compound	space group	method	volume per atom [Å3/atom]	experiment
Be7HgPo8	C2	r²SCAN	26.7	-
TmLuO$_2$(O$_2$)	#11	r²SCAN+rVV10	12.1	-
CoGa$_3$(BO$_3$)$_4$	#148	r²SCAN	8.4	-
X1-Er$_2$SiO$_5$	-	r²SCAN	12.1	volume = 12.28 Å³/atom (diffraction)
Er$_{11}$Ni$_8$Bi$_{11}$	#5	r²SCAN+rVV10	23.3	-
BiRuSe	#14	r²SCAN	21.2	-
KMoO$_3$	#221	r²SCAN	12.0	-
Sr$_3$BN$_3$	#123	r²SCAN	17.5	-
Ba$_3$SrIn$_4$O$_{10}$	#131	r²SCAN	15.9	-
Co$_{16}$Al$_{15}$B	#65	r²SCAN	11.1	-
Al$_2$Ta$_3$Si$_2$S$_{12}$	#189	r²SCAN	20.4	-
La$_7$YGa$_8$O$_{24}$	#6	HSE06	11.7	-